Calculated properties

crystal	space group	system	functional	remark	result	measured
Cu2P	Fm-3m	-	LDA (VWN)	-	density of states within about 0.2 eV of the Fermi level 0.387 states/eV per atom; mean Fermi velocity 7.870 10⁵ m/s	-
AgCuO$_2$	C2/m	-	PBEsol	-	density of states within about 0.2 eV of the Fermi level 0.352 states/eV per atom; mean Fermi velocity 2.288 10⁵ m/s; resistivity times mean free path, ρλ (mean over directions) 30.19 10⁻¹⁶ Ω m²; energy relative to the Pmmm structure 16.99 meV/atom	-
TiRhAl$_5$	P4/mmm	-	mBEEF	-	density of states within about 0.2 eV of the Fermi level 0.353 states/eV per atom	-
Hf$_2$IrAl$_3$	R$\bar{3}$m	-	M06-SX	-	density of states within about 0.2 eV of the Fermi level 0.327 states/eV per atom	-
InGaSbP	P4/nmm	-	BLYP	doubtful	density of states within about 0.2 eV of the Fermi level 0.360 states/eV per atom	-
La$_2$NiGe$_3$	Pmm2	-	HSE06	-	density of states within about 0.2 eV of the Fermi level 0.294 states/eV per atom	-
ZrGa$_2$	P6/mmm	-	LDA	-	density of states within about 0.2 eV of the Fermi level 0.173 states/eV per atom; mean Fermi velocity 4.718 10⁵ m/s	-
CuRh$_2$	P$\bar{3}$m1	constrained to the IrRh$_2$ lattice	LDA	-	density of states within about 0.2 eV of the Fermi level 1.210 states/eV per atom; mean Fermi velocity 3.672 10⁵ m/s	-
La$_2$PdPt	Amm2	constrained to the La$_2$PdCu lattice	LDA	-	density of states within about 0.2 eV of the Fermi level 0.701 states/eV per atom; mean Fermi velocity 5.226 10⁵ m/s	-
W$_2$Nb	Cmmm	-	HSE06	-	density of states within about 0.2 eV of the Fermi level 0.364 states/eV per atom	-
delta-Pd2Al3	P-3m1	-	WC	-	density of states within about 0.2 eV of the Fermi level 0.236 states/eV per atom	-
MgHfZn$_2$	Fm$\bar{3}$m	constrained to the MgTiZn$_2$ lattice	BEEF-vdW	-	density of states within about 0.2 eV of the Fermi level 0.282 states/eV per atom; mean Fermi velocity 5.985 10⁵ m/s; Drude plasma energy (mean over directions) 4.310 eV; resistivity times mean free path, ρλ (mean over directions) 18.71 10⁻¹⁶ Ω m²	-
Sc$_2$TiTe$_4$	Cmmm	-	r2SCAN	-	density of states within about 0.2 eV of the Fermi level 0.454 states/eV per atom; spin polarisation near the Fermi level 55.36 %; largest spin moment on one atom 1.206 μB	-
CaPdAuGa	R3m	-	TASK	-	density of states within about 0.2 eV of the Fermi level 0.400 states/eV per atom; mean Fermi velocity 8.252 10⁵ m/s	-
L12 Pt$_3$Ag	Pm$\bar{3}$m	-1.6% uniaxial strain parallel to [001]	v2-sregTM	doubtful	density of states within about 0.2 eV of the Fermi level 0.913 states/eV per atom	-
CoPt$_3$	I4/mmm	-	LDA	-	density of states within about 0.2 eV of the Fermi level 1.374 states/eV per atom; mean Fermi velocity 3.021 10⁵ m/s; spin polarisation near the Fermi level -22.52 %; largest spin moment on one atom 1.861 μB	CoPt3 (Pm-3m): ordered moment 1.64 μB (for Co, polarized neutron diffraction)
Si$_2$CGe	P6$_3$mc	-	LAK	-	density of states within about 0.2 eV of the Fermi level 0.114 states/eV per atom	-
TiCoSi	P4/nmm	at 15 GPa	r2SCAN	-	density of states within about 0.2 eV of the Fermi level 0.698 states/eV per atom	-
Ti$_2$CuAl$_5$	P4/mmm	-	PBEsol	-	density of states within about 0.2 eV of the Fermi level 0.954 states/eV per atom; shear modulus (Hill average) 69.56 GPa; Young's modulus (Hill average) 173.1 GPa; elastic constant C11 177.7 GPa; elastic constant C12 99.47 GPa; elastic constant C13 67.53 GPa	-
CaNi$_2$SiAs	I4mm	-	LDA	-	density of states within about 0.2 eV of the Fermi level 0.608 states/eV per atom	-
Y$_2$CSe	P6$_3$/mmc	-	PBEsol	-	density of states within about 0.2 eV of the Fermi level 0.068 states/eV per atom; shear modulus (Hill average) 71.98 GPa; Young's modulus (Hill average) 175.8 GPa; elastic constant C11 193.4 GPa; elastic constant C12 59.79 GPa; elastic constant C13 56.50 GPa	-
Ti$_4$CuInN$_2$	P$\bar{6}$m2	-	r²SCAN+D3(BJ)-ATM+SOC	-	density of states within about 0.2 eV of the Fermi level 0.532 states/eV per atom	-
V$_2$Fe	Fddd	-	vdW-DF-cx	-	density of states within about 0.2 eV of the Fermi level 0.901 states/eV per atom	-
Mg2Rh2P	P4/mbm	-	vdW-DF-cx	-	density of states within about 0.2 eV of the Fermi level 0.458 states/eV per atom	-
Cu$_3$Sn	P6$_3$/mmc	ε$_{biax}$ = +1% in the (0001) plane	r2SCAN	-	density of states within about 0.2 eV of the Fermi level 0.280 states/eV per atom; energy relative to the unstrained cell 1.477 meV/atom; mean in-plane stress, positive in tension 1.707 GPa	-
HfWSn	I4/mmm	-	rev-vdW-DF2	-	density of states within about 0.2 eV of the Fermi level 0.587 states/eV per atom	-
CsCl-type ruthenium monosilicide	-	-3.6% uniaxial strain parallel to [111]	r2SCAN	-	density of states within about 0.2 eV of the Fermi level 0.085 states/eV per atom; energy relative to the unstrained cell 13.53 meV/atom; uniaxial stress, positive in tension -10.44 GPa	-
TiNb$_2$CN$_2$	P$\bar{3}$m1	-	HSEsol	-	density of states within about 0.2 eV of the Fermi level 0.353 states/eV per atom	-
MoCo2	Cmcm	at 10 GPa	LDA	-	density of states within about 0.2 eV of the Fermi level 1.091 states/eV per atom	-
body-centered cubic tantalum	-	+2% uniaxial strain parallel to [001]	LAK	-	density of states within about 0.2 eV of the Fermi level 1.274 states/eV per atom; mean Fermi velocity 5.760 10⁵ m/s; Drude plasma energy (mean over directions) 7.998 eV; Drude plasma energy (in the basal plane) 8.111 eV; Drude plasma energy (along c) 7.768 eV; resistivity times mean free path, ρλ (mean over directions) 4.880 10⁻¹⁶ Ω m²	unstrained Ta (Im-3m): plasma energy 6.2 eV, plasma energy 7.2 eV (295 K, Drude fit)
TiRh$_2$Ge$_2$	I4/mmm	-	PBEsol	-	density of states within about 0.2 eV of the Fermi level 0.573 states/eV per atom; shear modulus (Hill average) 40.97 GPa; Young's modulus (Hill average) 113.9 GPa; elastic constant C11 224.5 GPa; elastic constant C12 148.7 GPa; elastic constant C13 127.8 GPa	-
TiV$_2$Cu	F$\bar{4}$3m	-	MS1	-	density of states within about 0.2 eV of the Fermi level 1.057 states/eV per atom; mean Fermi velocity 2.402 10⁵ m/s	-